First-principles data

N4 Sc1 Ti3 in Pm-3m / DFT (r2SCAN) / cell volume per atom: 9.9 Å^3/atom
Mo3 O14 V2 in P2/c / r2SCAN+U / cell volume per atom: 14.1 Å^3/atom
LiPd2Sn in Fm-3m / DFT (r2SCAN) / cell volume per atom: 15.6 Å^3/atom; vs experiment: volume = 15.36 Å³/atom (diffraction)
Cd6 F6 O6 Te1 in R-3 / DFT (r2SCAN) / cell volume per atom: 13.3 Å^3/atom
2H-niobium(IV) telluride in P63/mmc / r2SCAN+rVV10 / cell volume per atom: 27.4 Å^3/atom; vs experiment: NbTe2 (C2/m): volume = 26.20 Å³/atom (diffraction)
In1 O4 W1 in Pnma / DFT (r2SCAN) / cell volume per atom: 16.7 Å^3/atom
Cu1 Hf1 Si1 in Pnma / DFT-PBEsol / cell volume per atom: 14.8 Å^3/atom
B6 Ir1 Mo2 in Cmcm / DFT (r2SCAN) / cell volume per atom: 9.3 Å^3/atom
Ga1 N1 O2 Zn2 in R3m / hybrid DFT (HSE06) / cell volume per atom: 11.7 Å^3/atom
tristrontium tungstate in I41, spin polarisation off / r2SCAN+U / cell volume per atom: 14.4 Å^3/atom
Ag1 Al1 Be1 Mg1 Te4 in I-4 / r2SCAN+rVV10 / cell volume per atom: 28.8 Å^3/atom
Ba2 Pb1 in P63/mmc / hybrid DFT (HSE06) / cell volume per atom: 43.4 Å^3/atom
Co2 I2 N5 Te1 Ti10 in P-4m2 / DFT (r2SCAN) / cell volume per atom: 17.6 Å^3/atom
Al1 Be2 C1 N1 in R3m / DFT (r2SCAN) / cell volume per atom: 8.3 Å^3/atom
Ag2 As1 O10 P1 Ti2 in Pna21 / r2SCAN+rVV10 / cell volume per atom: 13.1 Å^3/atom
Ba1 O6 Re2 in Pbam / DFT (r2SCAN) / cell volume per atom: 13.4 Å^3/atom